PET-OMAD-S (machine-learned potential) predicts that Cu3As (I-43d) (-1.5% uniaxial strain along [001]) has a volume of 13.4 A^3/atom. Measurements on unstrained Cu3As (I-43d) find a volume of 13.91 Å³/atom (diffraction).